Computed values

1. TaNbS2 (P-31m): DFT (PBEsol) volume 15.0 Å³/atom
2. SrTa$_{2}$S$_{5}$O (Cm), +1% uniaxial deformation along [001]: SevenNet-l3i5 (machine-learned potential) energy relative to the unstrained cell 0.230 meV/atom, uniaxial stress, positive in tension 0.324 GPa
3. BaNi$_{2}$P$_{2}$ (I4/mmm), +1.2% (001) biaxial strain: HSE12 volume 18.8 Å³/atom
4. CuHg$_{2}$GaSe$_{4}$ (I$\bar{4}$), +2.25% shear deformation between [110] and [001]: r2SCAN meta-GGA lowest optical phonon at the zone centre (negative if imaginary) 28.66 cm⁻¹
5. Pt$_{6}$ZnGa (Cmmm): r2SCAN meta-GGA formation energy -0.32 eV/atom
6. Ca$_{2}$Rh$_{3}$Ni (R$\bar{3}$m), -1% uniaxial deformation along [1$\bar{1}$00]: DFT (PBEsol) volume 16.5 Å³/atom
7. Sb4SSe3Te2 (R3m): PBEsol+D3(BJ) (remark: doubtful: it includes the strain energy of another functional's geometry) formation energy -0.19 eV/atom
8. Nb$_{5}$Ni (Cmmm), 20 GPa: r2SCAN+rVV10 volume 15.2 Å³/atom; vs observed: Nb5Ni (Fd-3m) at ambient pressure: volume = 16.44 Å³/atom (diffraction)
9. AgCu5 (R32), on the lattice of RhCu5: DFT-LDA calculated band gap 0.00 eV
10. Sc$_{2}$Ni$_{2}$Pb (Immm): HSE06 hybrid DFT density of states within about 0.2 eV of the Fermi level 0.246 states/eV per atom
11. CoGaGe (F$\bar{4}$3m): OFR2 density of states within about 0.2 eV of the Fermi level 0.645 states/eV per atom, mean Fermi velocity 5.887 10⁵ m/s
12. ordered Cd$_{0.5}$Hg$_{0.5}$Se (Cm), +1.5% (001) biaxial strain: N12 lowest optical phonon at the zone centre (negative if imaginary) 22.94 cm⁻¹
13. Ag$_{2}$B$_{2}$SSe$_{3}$ (C2): r2SCAN meta-GGA (remark: doubtful) hole mass (harmonic mean over directions) 0.367 m_e
14. magnesium germanide (Mg$_{2}$Ge) (P$\bar{6}$2m): DFT (PBEsol) density of states within about 0.2 eV of the Fermi level 0.236 states/eV per atom, shear modulus (Hill average) 33.59 GPa, Young's modulus (Hill average) 84.04 GPa, energy relative to the Fm-3m structure 42.49 meV/atom, Poisson's ratio (Hill average) 0.251, longitudinal speed of sound in a polycrystal 5.460 km/s; vs observed: Mg2Ge (Fm-3m): shear modulus = 46.8 GPa (Voigt average from measured stiffnesses)
15. Cs$_{2}$SrS$_{2}$O$_{8}$ (R$\bar{3}$m): TASK mean electron effective mass 0.51 m_e
16. D022 niobium trialuminide: PET-MAD-S 1.6 (machine-learned potential) volume 15.8 Å³/atom
17. MnNi$_{2}$ (Fd$\bar{3}$m): DFT (PBEsol) (remark: not the ground state) bulk modulus 179 GPa
18. RbCdSbBr6 (P312): DFT (PBEsol) calculated band gap 2.98 eV
19. Al2TeSe4 (I4/m), -3% uniaxial strain along [110], other dimensions held: PET-OMAD-S (machine-learned potential) energy relative to the unstrained cell 3.260 meV/atom, uniaxial stress, positive in tension -1.500 GPa
20. BaSrZrPdO$_{6}$ (F$\bar{4}$3m): mBEEF (remark: doubtful) hole mass (harmonic mean over directions) 2.537 m_e
21. HfTiB4 (P6/mmm), 2 + 2 superlattice: r2SCAN meta-GGA phonon-limited resistivity at 300 K 6.5 μΩ cm
22. Ti6PdCu (Pm-3): HSE06 hybrid DFT density of states within about 0.2 eV of the Fermi level 0.634 states/eV per atom
23. Mg$_{6}$Ir$_{2}$Rh (P$\bar{3}$m1): LDA (VWN) calculated band gap 0.00 eV
24. Al$_{5}$N$_{2}$As$_{3}$ (Cm): HSE06 hybrid DFT (remark: doubtful: it includes the strain energy of another functional's geometry) formation energy -0.70 eV/atom